Calculated properties

ordered Hg0.75Zn0.25S (P-43m, cubic), neutral missing Zn atom, supercell size: 32 atoms by HSE06 => calculated largest energy gap near the Fermi level 1.154 eV, calculated occupied-unoccupied gap 0.000 eV
In2MgSe4 (P-42m, tetragonal), Br atom occupying a Se lattice site, 1/16 substitution by HSE06 => calculated largest energy gap near the Fermi level 1.810 eV, calculated occupied-unoccupied gap 0.000 eV
Hg3Cd5Se4Te4 (Pm, monoclinic), Cl atom occupying a Te lattice site (site 1 of 4), 1/8 substitution by HSE06 => calculated largest energy gap near the Fermi level 0.344 eV, calculated occupied-unoccupied gap 0.000 eV
PbSe3 (Pnma, orthorhombic) by HSE06 => calculated largest energy gap near the Fermi level 0.436 eV, calculated occupied-unoccupied gap 0.436 eV
rutile-type SiO2, Na atom occupying a Si lattice site, 6.25% Na-doped by r²SCAN50 => calculated largest energy gap near the Fermi level 6.513 eV, calculated occupied-unoccupied gap 1.137 eV, net spin magnetization integrated over the cell 3 μB, maximum site-projected spin moment 0.579 μB; vs observed: undoped SiO2 (P42/mnm): optical gap 8.75 eV (single crystal, 290 K, optical absorption threshold)
AgCs2Cl7 (C2/m, monoclinic) by HSE06 (remark: doubtful) => calculated largest energy gap near the Fermi level 1.752 eV
SnMnCa2Se4 (P2/m, monoclinic), neutral missing Mn atom, supercell size: 32 atoms by r²SCAN+rVV10 (remark: doubtful: the moment doesn't fit the electron count, so bands are partly filled on this k-mesh) => calculated largest energy gap near the Fermi level 1.306 eV, calculated occupied-unoccupied gap 0.000 eV
trigonal GeSb4Te7, Ti atom occupying a Ge lattice site, 1/4 substitution by PBE0 (remark: doubtful: the moment doesn't fit the electron count, so bands are partly filled on this k-mesh) => calculated largest energy gap near the Fermi level 0.460 eV, calculated occupied-unoccupied gap 0.000 eV, net spin magnetization integrated over the cell 1.5 μB, maximum site-projected spin moment 1.001 μB; vs observed: GeSb4Te7 (amorphous): optical gap 0.5 eV (film, optical transmission)
ZrBaO3 (R-3c, rhombohedral), Sb atom occupying a Zr lattice site, 1/6 substitution by PBEsol (remark: doubtful: the cell may not be fully relaxed) => calculated largest energy gap near the Fermi level 2.616 eV, calculated occupied-unoccupied gap 0.091 eV; vs observed: undoped ZrBaO3 (Pm-3m): band gap 5.1 eV (powder, UV-vis diffuse reflectance)
NaTl2BiI6 (R3), Se substituting for I (site 1 of 2), 1 in 18 by DD-RSH-CAM => calculated largest energy gap near the Fermi level 1.927 eV, calculated occupied-unoccupied gap 1.515 eV, net spin magnetization integrated over the cell 1 μB, maximum site-projected spin moment 0.386 μB
zircon-type VScO4, Pt atom occupying a Sc lattice site, 1/6 substitution by HSE06 => calculated largest energy gap near the Fermi level 2.459 eV, calculated occupied-unoccupied gap 2.459 eV, net spin magnetization integrated over the cell 1 μB, maximum site-projected spin moment 0.593 μB; vs observed: undoped VScO4 (I41/amd): optical gap 3.49 eV (77 K, lowest band of the luminescence excitation spectrum)
NbFeBa2O6 (Fm-3m, cubic), Cl atom occupying an O lattice site, 1/24 substitution by CAM-B3LYP (remark: not the ground state; doubtful: the run may have ended in a false, metastable or unconverged electronic or spin state) => calculated largest energy gap near the Fermi level 3.738 eV, calculated occupied-unoccupied gap 0.000 eV
Zn5S3Se2 (R3m) by HSE06 => calculated largest energy gap near the Fermi level 2.619 eV, calculated occupied-unoccupied gap 2.619 eV
TaCl4 (C2/m, monoclinic) by optB88-vdW (remark: doubtful) => calculated largest energy gap near the Fermi level 1.132 eV
ordered Cd0.5Hg0.5S (Pmc21, orthorhombic), Te atom occupying a S lattice site (site 2 of 2), 1/16 substitution by HSE06 => calculated largest energy gap near the Fermi level 1.190 eV, calculated occupied-unoccupied gap 1.190 eV
La2FeAlO6 (R-3), neutral Fe-on-Al antisite, 40-atom cell by DD-r²SCANH (remark: not the ground state) => calculated largest energy gap near the Fermi level 2.719 eV, calculated occupied-unoccupied gap 2.719 eV, net spin magnetization integrated over the cell 25 μB, maximum site-projected spin moment 4.188 μB